DFT results

Cd2SiO5 [Imm2, No. 44], temperature: 300 | HSE06 | maximum directional lattice thermal conductivity κ_lat at room temperature (BTE with HSE06 force constants) 2.77 W m⁻¹ K⁻¹ | mean lattice contribution to the thermal conductivity at room temperature with all elements monoisotopic (Boltzmann equation, HSE06) 2.66 W m⁻¹ K⁻¹ | proportion of heat-carrying phonon scattering due to 4-phonon interactions at room temperature (Peierls-Boltzmann equation, HSE06 hybrid functional) 23.5 % | phonon mean free path at 50% cumulative lattice thermal conductivity at room temperature (BTE, HSE06) 52.7 nm | lattice thermal conductivity along the a axis at room temperature from the Boltzmann transport equation with HSE06 2.77 W m⁻¹ K⁻¹ | b-axis lattice thermal conductivity at room temperature (HSE06, phonon BTE) 2.45 W m⁻¹ K⁻¹
NaSrZn2GaSi [Fmmm, No. 69] | r2SCAN, with independent particles | film extinction coefficient at 248 nm 2.12 | thin-film refractive index (n) at λ = 248 nm 1.34
ilmenite-type manganese metastannate [R-3, No. 148] | r2SCAN with the gap of HSE06, with independent particles | film extinction coefficient at 248 nm 0.30 | thin-film refractive index (n) at λ = 248 nm 2.23
scandium sesquioxide [R-3c, No. 167] | PBE0 (remark: without LO-TO splitting) | highest Γ-point phonon frequency 656 1/cm; vs measured: Sc2O3 (Ia-3): highest zone-centre phonon 669 cm⁻¹ (powder, Raman)
La4CoNi [Pmc21, No. 26] | r2SCAN, quasi-harmonic to first order | α_V/3 at room temperature (r2SCAN) 7.6 ppm/°C | mean linear CTE (300–1000 K, r2SCAN) 7.8 ppm/°C | r2SCAN Grüneisen parameter γ at room temperature 0.57 | (∂P/∂T)_V at room temperature (r2SCAN) 0.88 MPa/K
Sr2(CN2)Cl2 [C2/m, No. 12] | HSE06 | theoretical lowest direct bandgap 5.91 eV
Bi2TeS2 [R3m, No. 160] | r2SCAN+rVV10 (remark: without LO-TO splitting) | highest Γ-point phonon frequency 244 1/cm
Li4NH [I41/a] | r2SCAN with independent particles and HSE06's gap, at 589 nm | optical birefringence at λ = 589 nm (provided ħω is below the direct bandgap) 0.148 | real part of the refractive index at 589 nm (provided the direct gap exceeds the photon energy) 2.20
TlNi3O6 [Cmcm, No. 63] | r2SCAN | mean atomic volume 13 Å³ per atom
oxalonitrile [Pbca, No. 61] | r2SCAN | compression modulus 5 GPa; vs measured: C2N2 (Pnnm): bulk modulus 365 GPa (single crystal, single-crystal XRD on decompression)
Ti4TaN4 [I4/m, No. 87] | r2SCAN | mean atomic volume 11 Å³ per atom
half-Heusler NbRuSb [F-43m] | r2SCAN | lattice thermal conductivity along the most conductive direction at room temperature (BTE, r2SCAN) 23.48 W m⁻¹ K⁻¹ | lattice thermal conductivity enhancement on isotopic purification at room temperature (r2SCAN) 3.54 %
ordered In0.875Ga0.125Sb [F-43m, No. 216] | r2SCAN+rVV10 (remark: without scattering by electrons) | r2SCAN phonon thermal conductivity in the a direction at room temperature from Boltzmann transport theory 11.28 W m⁻¹ K⁻¹ | κ_lat,b (300 K, BTE, r2SCAN) 11.28 W m⁻¹ K⁻¹ | κ_L,c(300 K) from DFT (r2SCAN) + phonon BTE 11.28 W m⁻¹ K⁻¹ | r2SCAN-BTE orientationally averaged lattice thermal conductivity at room temperature in the isotopically pure limit 11.34 W m⁻¹ K⁻¹ | lattice thermal conductivity along the most conductive direction at room temperature (BTE, r2SCAN) 11.28 W m⁻¹ K⁻¹
BaHgSn [P63/mmc, No. 194] | r2SCAN+rVV10 | compression modulus 39 GPa
Pb2WO5 (11-1) surface [C2/m, No. 12] | r2SCAN | ionization potential 5.7 eV
ordered Ga0.5Al0.5Sb [I-42d, No. 122] | HSEsol, of the electrons alone, at long wavelengths | birefringence δ 0.003 | refractive index n 3.399